Simulation summary

Within DFT (r2SCAN), a neutral lithium vacancy (V_{Li}) (6-fold site) in MnLi2TeO6 [C2, monoclinic] (30-atom cell) is found to have a mean outward shift of the defect site's first shell of neighbours of 0.006 Å and a largest shift of a host atom of 1.562 Å. A (100) slab of IrY3 [Pnma, orthorhombic] (7.2 Å film) was studied in hybrid DFT (HSE06), where its calculated band gap equals 0.00 eV. In the lab, bulk IrY3 (Pnma) shows a band gap of 0 eV (metallic, no gap).